First-principles data

Calculations on La₂YAl₃O₉ (P3̄m1, No. 164) with PBEsol yield a computed smallest direct gap of 3.417 eV.

Calculations on cubic SrTiO3 (Pm-3m) (+0.8% biaxial strain in the (001) plane) with PBE yield a computed smallest direct gap of 2.138 eV. Measurements on unstrained SrTiO3 (perovskite, Pm-3m) find a smallest direct gap of 3.75 eV (ellipsometry).

With HSE06@PBE, we obtain for a sheet of GeBi₂Te₄ a computed smallest direct gap of 1.049 eV.

Calculations on InGa₃Al₂P₆ (P4̄m2, No. 115) (-1% biaxial strain in the (110) plane) with PBE+D3(BJ) yield a computed smallest direct gap of 1.407 eV.

Calculations on rock-salt PbSe (Fm-3m) (at 0.5 GPa) with GW (G₀W₀@PBE) yield a computed smallest direct gap of 0.569 eV. As measured, PbSe (rocksalt, Fm-3m) at ambient pressure has a smallest direct gap of 0.29 eV (300 K, direct).

Calculations on Hf₂ZrTiO₈ (P4̄2m, No. 111) with LDA yield a computed smallest direct gap of 3.402 eV.

Calculations on Cd2TeSe (P-4m2) (-2.4% biaxial strain in the (110) plane) with HSE06@PBE yield a computed smallest direct gap of 1.114 eV.

Calculations on GeSi₂ (P3m1, No. 156) (+2% uniaxial strain along [0001]) with LDA (VWN) yield a computed smallest direct gap of 1.166 eV.

With HSE06@PBE, we obtain for alpha-CdSO4 (Pmn21) a computed smallest direct gap of 5.098 eV.

With WC, we obtain for LaYO₃ (P3m1, No. 156) a computed smallest direct gap of 4.346 eV.

With GW (G₀W₀@PBE), we obtain for In₅GaP₆ (Pm, No. 6) a computed smallest direct gap of 1.362 eV.

Calculations on wurtzite MgTe with B3LYP yield a computed smallest direct gap of 3.763 eV. When it is measured, the band gap is 3.49 eV (β, wurtzite, direct).

Calculations on YInAlN₃ (P3m1, No. 156) (-1% biaxial strain in the (0001) plane) with GW (G₀W₀@PBE) yield a computed smallest direct gap of 2.629 eV.

With B3LYP, we obtain for MoSeTe (R3m, No. 160) (+4.5% shear strain between [1-100] and [11-20]) a computed smallest direct gap of 2.305 eV.

Calculations on In₂GaAlO₆ (R3, No. 146) (+3% biaxial strain in the (0001) plane, other dimensions held) with r²SCAN+D4 yield a computed smallest direct gap of 2.565 eV.

With PBE0@PBE, we obtain for Zn₃S₂Se (Imm2, No. 44) (-2% biaxial strain in the (010) plane) a computed smallest direct gap of 3.646 eV.

Calculations on CuBiAsCl (R3m, No. 160) (at 3 GPa) with LDA yield a computed smallest direct gap of 0.790 eV.

Calculations on 1T-HfS₂ (-1% biaxial strain in the (0001) plane) with LDA yield a computed smallest direct gap of 1.488 eV.

Calculations on SnSi₄C₅ (P3m1, No. 156) (-3.6% biaxial strain in the (0001) plane) with GW (G₀W₀@PBE) yield a computed smallest direct gap of 2.713 eV.

Calculations on rock-salt YN (Fm3̄m, No. 225) with r²SCAN+rVV10 yield a computed smallest direct gap of 0.965 eV. When it is measured, the smallest direct gap is 1.45 eV (powder, optical absorption edge).

Calculations on wurtzite GaP (P63mc) with GW (G₀W₀@PBE) yield a computed smallest direct gap of 2.022 eV. As measured, GaP (P63mc) has a band gap of 2.19 eV (nanostructure, film, 10 K, photoluminescence excitation).

With LDA, we obtain for InGa3Se3S (P3m1) (at 4.5 GPa) a computed smallest direct gap of 0.551 eV.

Calculations on B₆N₃AsP₂ (Cm, No. 8) with GFN1-xTB (tight binding) yield a computed smallest direct gap of 1.610 eV.

Calculations on Li₂TaNbO₆ (R3, No. 146) (-0.75% biaxial strain in the (0001) plane) with HSE06@PBE yield a computed smallest direct gap of 6.031 eV.

Calculations on GaBAs2 (P-4m2) with HSE06 yield a computed smallest direct gap of 1.371 eV.

Calculations on SrMgHfTiO6 (F-43m) with GLLB-SC yield a computed smallest direct gap of 5.071 eV.

Calculations on InCl (Cmcm) with LDA+SOC yield a computed smallest direct gap of 1.047 eV.

Calculations on cubic GeTe (Fm3̄m, No. 225) with HSE06@PBE yield a computed smallest direct gap of 0.504 eV.

Calculations on TlAlF₄ (P4/mmm, No. 123) (+3% uniaxial strain along [001]) with AM05 yield a computed smallest direct gap of 4.318 eV.

Calculations on Sn₂HfGeN₄ (Cm, No. 8) with GW (G₀W₀@PBE) yield a computed smallest direct gap of 2.128 eV.

Calculations on calcite-type GaBO₃ (R3̄c, No. 167) (+3% biaxial strain in the (0001) plane, other dimensions held) with LDA yield a computed smallest direct gap of 2.873 eV.

Calculations on HfZrO₄ (Pc, No. 7) (at 4.5 GPa) with r²SCAN yield a computed smallest direct gap of 4.381 eV.